{"compound": "TiMo2ReTe8", "space_group": "Pmm2", "method": "DFT-LDA", "D(E) averaged from about 0.4 eV below to about 0.4 eV above EF [states/eV per atom]": 0.308}
{"compound": "In3GaN4", "space_group": "P-43m", "method": "PET-OMAD-S (machine-learned potential)", "V/N [Å³ per atom]": 14.4}
{"compound": "CuTe", "space_group": "P63/mmc", "experiment": "CuTe (Pmmn): formation enthalpy -23.19 kJ/mol, or -0.1202 eV/atom (powder, 298 K, high-speed emf)", "method": "MS2", "remark": "doubtful: it includes the strain energy of another functional's geometry", "formation energy [eV per atom]": -0.02}
{"compound": "YGaAlN3", "space_group": "P3m1", "method": "GGA-PBEsol", "electron band mass [mₑ]": 0.20}
{"compound": "PbTiSb2", "space_group": "R3m", "system": "uniaxially strained by -2.4% along [0001]", "method": "r²SCAN", "calculated band gap Eg [eV]": 0.00}
{"compound": "orthorhombic La-123", "system": "biaxially strained by -0.8% in the (001) plane", "method": "WC", "remark": "doubtful", "D(E) averaged from about 0.4 eV below to about 0.4 eV above EF [states/eV per atom]": 0.349}
{"compound": "TiSn2S6", "system": "sheet, +0.75% biaxial strain in its plane", "method": "GGA-PBE", "calculated lowest direct bandgap [eV]": 0.978}
{"compound": "Fe2CoNiB2", "space_group": "Fmm2", "method": "RPBE", "total magnetic moment per atom [μB/atom]": 0.72}
{"compound": "InGa4As5", "space_group": "R3m", "system": "uniaxially strained by +1.6% along [1-100]", "method": "GGA-PBE", "average lateral strain [%]": -0.350}
{"compound": "PbAsO3", "space_group": "Fm-3m", "method": "HSE", "calculated band gap Eg [eV]": 1.18}
{"compound": "TiSnSe4", "space_group": "P2/m", "method": "PBE+D3(BJ)", "V/N [Å³ per atom]": 23.4}
{"compound": "titania (anatase)", "experiment": "formation enthalpy -939.7 kJ/mol, or -3.246 eV/atom (anatase, 298 K)", "method": "r²SCAN", "formation energy [eV per atom]": -3.33}